Calculated properties

r2SCAN meta-GGA run on ordered Zr0.5Ti0.5IrBi (Pm, #6) finished: V/N = 21 Å^3/atom
r2SCAN+U run on Rb3PuF6 (C2, #5) finished: V/N = 22 Å^3/atom
r2SCAN+U run on NiRhF6 (P312) finished: V/N = 11 Å^3/atom
r2SCAN meta-GGA run on Ca2Ti3O8 (P63mc, #186) finished: V/N = 13 Å^3/atom
r2SCAN meta-GGA run on Ba3Ga2Sn4 (C2/m, #12) finished: V/N = 33 Å^3/atom
r2SCAN meta-GGA run on K3FeNp2O9 (P-3m1) finished: V/N = 14 Å^3/atom
r2SCAN meta-GGA run on CePtSi2 (Cmcm, #63) finished: V/N = 19 Å^3/atom; vs experiment: volume 18.99 Å³/atom (diffraction)
r2SCAN+U run on Mn7SbO8(AsO4) (Imma) finished: V/N = 12 Å^3/atom; vs experiment: volume 11.87 Å³/atom (diffraction)
r2SCAN meta-GGA run on Pd8BAs2 (C2/m, #12) finished: V/N = 14 Å^3/atom
r2SCAN meta-GGA run on Sr2LaAl2O7 (I4/mmm, #139) finished: V/N = 12 Å^3/atom
r2SCAN meta-GGA run on La2CoSn4 (Amm2, #38) finished: V/N = 27 Å^3/atom
r2SCAN meta-GGA run on Ag3Au4Ga2 (C2/m, #12) finished: V/N = 17 Å^3/atom